r²SCAN predicts that BaSr$_2$Co$_3$O$_6$ (space group P6$_3$22) has a highest spin moment of any atom of 2.460 Bohr magnetons.

PBEsol+D3(BJ) gives ordered CdSe$_{0.5}$Te$_{0.5}$ (space group P$\bar{4}$m2) a ΔE$_f$ of -0.3 eV atom⁻¹.

GGA-PBEsol gives HfZrSiGeO$_8$ (space group Imm2) a density of 6.507 g/cm³, a mean nearest-neighbour (NN) spacing of 1.871 angstrom, a lattice parameter along the a axis of 6.435 angstrom, a unit-cell parameter b of 6.574 angstrom, a lattice parameter c of 6.013 angstrom and an average distance from the Zr site to its 6 nearest neighbors of 2.071 angstrom.

GGA-PBE predicts that Mo$_6$SbS$_8$ (space group R$\bar{3}$) (remark: doubtful) has an electronic DOS in a window of about ±0.4 eV centered on the Fermi energy of 0.382 states/eV per atom.

SevenNet-l3i5 (machine-learned potential) gives CdZnH4 (space group Cmmm) an incompressibility of 54 GPa.

MACE-MPA-0 (machine-learned potential) predicts that Li4Rh2ZnPb (space group R3m) has a single-crystal elastic constant C44 of 18.37 GPa, a Poisson's ratio from the Hill-averaged bulk and shear moduli of 0.340, a v$_L$ (polycrystal) of 3.753 km s⁻¹, a polycrystalline transverse sound velocity of 1.849 km s⁻¹ and an elastic Debye temperature θ$_D$ of 249.8 K.

Stillinger-Weber (force field) predicts that Hg$_4$Zn$_4$S$_5$Se$_3$ (space group Cm) has an incompressibility of 69 GPa.

SCAN predicts that TaWReAsP$_2$ (space group Cm) (remark: doubtful: it includes the strain energy of another functional's geometry) has a ΔE$_f$ of -0.3 eV atom⁻¹.

LDA predicts that Al$_2$NP (space group R3m) (+3% biaxial strain in the (0001) plane) has a lowest Γ-point phonon frequency excluding acoustic modes (imaginary reported as negative) of 151.2 cm-1.

GGA-PBE gives Mn2GaAl2Ge (space group P4mm) (+1.6% biaxial strain in the (001) plane) a strain component in the direction normal to (001) of -0.856 %.

optB88-vdW predicts that ZrSiC$_2$ (space group P6$_3$mc) has an orientationally averaged effective hole mass (harmonic average) of 0.659 m₀.

GGA-PBE predicts that CdZn$_5$S$_6$ (space group Cm) (+0.8% biaxial strain in the (100) plane) has a lattice parameter along the a axis of 20.22 angstrom, a unit-cell parameter b of 3.924 angstrom, a lattice parameter c of 6.446 angstrom, a density of 4.102 g/cm³, a mean nearest-neighbour (NN) spacing of 2.376 angstrom and a shortest center-to-vertex distance in the S coordination polyhedron of 2.335 angstrom.

MACE-MPA-0 (machine-learned potential) gives Sn$_2$ZrHfO$_6$ (space group P4/mmm) a mean atomic volume of 14 Å3/atom.

SevenNet-l3i5 (machine-learned potential) gives Rb3TiF7 (space group P4/mbm) (-0.5% biaxial strain in the (001) plane) a mean atomic volume of 19 Å3/atom. Measurements on unstrained Rb3TiF7 (P4/mbm) find a volume of 18.28 Å³/atom (diffraction).

AM05 predicts that face-centered cubic Pd has a single-crystal elastic constant C44 of 80.96 GPa, a Poisson's ratio from the Hill-averaged bulk and shear moduli of 0.377, a v$_L$ (polycrystal) of 4.815 km s⁻¹, a polycrystalline transverse sound velocity of 2.142 km s⁻¹ and an elastic Debye temperature θ$_D$ of 294.9 K. When it is measured, the C44 is 72 GPa (cubic, single crystal, 298 K, adiabatic), the Poisson's ratio is 0.394 (fcc, 298 K, annealed), the longitudinal speed of sound is 4.68 km/s (polycrystal), the transverse speed of sound is 1900 m/s (fcc) and the Debye temperature is 274 K (low-temperature value).

LDA predicts that TaVO$_5$ (space group I4mm) (remark: doubtful: the gap is so narrow that the bands may be crossed or inverted) has a calculated min. direct gap of 0.064 eV.